La2ScAl3O9 [Cmmm], at 2 GPa by MACE-MPA-0+D3(BJ) (machine-learned potential) -> volume per atom 10 Å³/atom
Ba2SrTi3O9 [Pmm2], +0.5% uniaxial strain along [100] by DFT (r2SCAN) -> volume per atom 13 Å³/atom
CuAu-ordered Ga2PAs, +0.5% biaxial strain in the (001) plane by PET-OMAD-S (machine-learned potential) -> volume per atom 21 Å³/atom
GaAlPSb [Pmm2] by DFT (LDA) -> volume per atom 24 Å³/atom
Al2NP [No. 164] by DFT (PBEsol) -> volume per atom 12 Å³/atom
In3Ga2Al2As7 [No. 160], +0.5% biaxial strain in the (0001) plane by DFT (PBEsol) -> volume per atom 25 Å³/atom
Zn5SSe3Te [Imm2], -0.8% biaxial strain in the (001) plane by PET-OMAD-S (machine-learned potential) -> volume per atom 23 Å³/atom
1T-hafnium diselenide [No. 164] by optB88-vdW -> volume per atom 26 Å³/atom
Cu3GaN [No. 221] by AM05 -> volume per atom 12 Å³/atom
Cu3In2GaSe6 [No. 115] by SevenNet-0 (machine-learned potential) -> volume per atom 24 Å³/atom
Rb8SnGeS8 [No. 216], +0.5% uniaxial strain along [001] by DFT (PBEsol) -> volume per atom 32 Å³/atom
HfWO5 [No. 6] by PET-OMAD-S (machine-learned potential) -> volume per atom 14 Å³/atom
AuAlAsBr [No. 160] by PBEsol+D3(BJ) -> volume per atom 24 Å³/atom
vanadyl arsenate [No. 31], -2.25% biaxial strain in the (001) plane by PBE+D3(BJ) -> volume per atom 13 Å³/atom; vs experiment: unstrained VAsO5 (P21/c): volume 11.92 Å³/atom (298 K, diffraction)
Sr2BrI3 [No. 156] by SevenNet-l3i5+D3(BJ) (machine-learned potential) -> volume per atom 42 Å³/atom
MgSnSSe [R3m] by PET-MAD-S 1.6 (machine-learned potential) -> volume per atom 23 Å³/atom
rock salt potassium chloride [No. 225], at 8 GPa by MACE-MPA-0 (machine-learned potential) -> volume per atom 25 Å³/atom; vs experiment: KCl (Fm-3m) at ambient pressure: volume 30.94 Å³/atom (diffraction)
BaPbZr2O6 [No. 25] by DFT (r2SCAN) -> volume per atom 15 Å³/atom
Sn2Ge5C [No. 156] by DFT (r2SCAN) -> volume per atom 22 Å³/atom
Ba2Sr3Cr5O15 [No. 99] by PBE+U -> volume per atom 12 Å³/atom
quaternary Heusler MnFeCoSi by MACE-MPA-0 (machine-learned potential) -> volume per atom 11 Å³/atom
AlB2-type tantalum diboride, at 2 GPa by DFT (PBE) -> volume per atom 9 Å³/atom; vs experiment: TaB2 (P6/mmm) at ambient pressure: volume 8.98 Å³/atom (diffraction)
Li2PbGeS4 [I-4] by SevenNet-0+D3(BJ) (machine-learned potential) -> volume per atom 23 Å³/atom
wurtzite zinc sulphide by DFT (r2SCAN) -> volume per atom 19 Å³/atom; vs experiment: volume 19.81 Å³/atom (diffraction)
La2FeAlO6 [No. 123] by DFT (PBEsol) -> volume per atom 11 Å³/atom
Zr7P4O8 [No. 2] by DFT (r2SCAN) -> volume per atom 16 Å³/atom
GaIn3O6 [No. 6] by PET-OMat-S (machine-learned potential) -> volume per atom 13 Å³/atom
Hf2GeSiO8 [No. 82], at 12 GPa by DFT (PBEsol) -> volume per atom 9 Å³/atom
FeSi-type ruthenium monosilicide [No. 198], -0.75% biaxial strain in the (001) plane by DFT (PBE) -> volume per atom 13 Å³/atom
lanthanum digermanide [No. 191] by PET-OMat-S (machine-learned potential) -> volume per atom 24 Å³/atom
Sn2FeNbO6 [No. 123] by DFT (LDA) -> volume per atom 12 Å³/atom
Ni9Sn2Sb [I4/mmm], -1.5% uniaxial strain along [100] by DFT (PBE) -> volume per atom 13 Å³/atom